Calculated properties

At the SevenNet-0 (machine-learned potential) level, NiRu₂Si₂V [No. 26] shows a volume of 12.8 Å3/atom.
At the r²SCAN level, Sn2Si4C3Ge3 [Cm] (-2.4% biaxial strain in the (010) plane) shows a volume of 16.5 Å3/atom.
At the GGA-PBE level, GeNiPtSi [No. 11] ((100) biaxial strain, ε = -2.25%) shows a volume of 14.3 Å3/atom.
According to GGA-PBE, Cd₃PbSeTe₄Zn [No. 21] has a volume of 35.8 Å3/atom.
According to r²SCAN, Bi₂O₆PbTi [No. 25] has a volume of 17.1 Å3/atom.
At the rev-vdW-DF2 level, rock-salt lead selenide (initial structure: rock salt) shows a volume of 29.3 Å3/atom. In the lab, it shows a volume of 28.67 Å³/atom (298 K, diffraction).
At the rVV10 level, BiGe₂S₅V [No. 156] shows a volume of 21.8 Å3/atom.
According to PET-MAD-S 1.6 (machine-learned potential), C₂MoSi [No. 156] ((101̄0) biaxial strain, ε = +2%) has a volume of 11.9 Å3/atom.
According to DFT-LDA, BaSrTi₂O₆ (BST50) [No. 38] has a volume of 11.9 Å3/atom.
According to GGA-PBEsol, NaO₆Si₂Y [No. 123] (under an applied pressure of 4 GPa) has a volume of 8.9 Å3/atom.
At the PW91 level, Nb3Mo3PtAl [R3] shows a volume of 16.5 Å3/atom.
According to GGA-PBEsol, C₄Cr₃Hf₃ [No. 164] (under an applied pressure of 5 GPa) has a volume of 12.0 Å3/atom.
At the r2SCAN+rVV10 level, BN [P-6m2] (+3% biaxial strain in the (0001) plane) shows a volume of 9.3 Å3/atom. In the lab, unstrained BN (F-43m) shows a volume of 5.91 Å³/atom (diffraction).
According to GGA-PBE, Pb₃S₂Se [No. 139] has a volume of 28.1 Å3/atom.
At the SevenNet-0 (machine-learned potential) level, YNi₂B₂C (yttrium nickel borocarbide) [No. 139] (under an applied pressure of 15 GPa) shows a volume of 10.2 Å3/atom.
At the MACE-MPA-0 (machine-learned potential) level, Zn2HfSnO6 [R3] (+0.8% biaxial strain in the (11-20) plane) shows a volume of 12.0 Å3/atom.
According to GGA-PBE, Ge₂TiZr [No. 31] has a volume of 17.6 Å3/atom.
At the GGA-PBEsol level, Al₃Co₆TaTi₂ [No. 25] ((001) biaxial strain, ε = +0.5%) shows a volume of 12.4 Å3/atom.
According to PET-MAD-S 1.6 (machine-learned potential), Ag₃AsSe₃ [No. 161] has a volume of 24.0 Å3/atom. Measurements on it find a volume of 23.06 Å³/atom (diffraction).
According to MACE-MPA-0 (machine-learned potential), SiO₂ (silica) [No. 182] (under an applied pressure of 8 GPa) has a volume of 13.9 Å3/atom. Experimentally, SiO2 (P3121) at ambient pressure has a volume of 12.62 Å³/atom (diffraction).
According to r²SCAN, Co [Im-3m] has a volume of 11.0 Å3/atom. Experimentally, Co (Fm-3m) has a volume of 11.13 Å³/atom (291 K, diffraction).
According to PET-OMat-S (machine-learned potential), MnZn₃ [No. 123] (remark: doubtful) has a volume of 12.9 Å3/atom. When MnZn3 (Pm-3m) is measured, the volume is 14.38 Å³/atom (diffraction).
At the GGA-PBE level, cubic barium titanate [No. 221] ((001) biaxial strain, ε = +3%) shows a volume of 13.6 Å3/atom. When unstrained BaTiO3 (Pm-3m) is measured, the volume is 12.86 Å³/atom (diffraction).
At the GGA-PBE level, GaInO₃ [No. 194] shows a volume of 12.0 Å3/atom. Experiment gives it a volume of 11.42 Å³/atom (diffraction).
According to r²SCAN, Hf3Zr3Al6C10 [P3m1] (+3% biaxial strain in the (11-20) plane) has a volume of 12.6 Å3/atom.
At the revPBE level, chalcopyrite zinc tin arsenide (under an applied pressure of 3 GPa) shows a volume of 26.3 Å3/atom. In the lab, ZnSnAs2 (I-42d) at ambient pressure shows a volume of 25.04 Å³/atom (diffraction).
At the revPBE level, Ag3Cu3Sn2 [Pm] (+1.5% biaxial strain in the (001) plane) shows a volume of 18.0 Å3/atom.
At the GGA-PBEsol level, Ge₂N₂O [No. 36] ((001) biaxial strain, ε = +1%) shows a volume of 14.1 Å3/atom. In experiments on unstrained Ge2N2O (Cmc21), the volume is 13.68 Å³/atom (diffraction).
At the GGA-PBEsol level, zinc-blende GeSn shows a volume of 28.5 Å3/atom.
At the PET-OMat-S (machine-learned potential) level, Co₃GePdSi₃ [No. 6] shows a volume of 13.0 Å3/atom.
According to GGA-PBEsol, CdBi2 [I4122] has a volume of 33.3 Å3/atom.
According to GGA-PBEsol, BaBi₃ [No. 221] has a volume of 32.4 Å3/atom.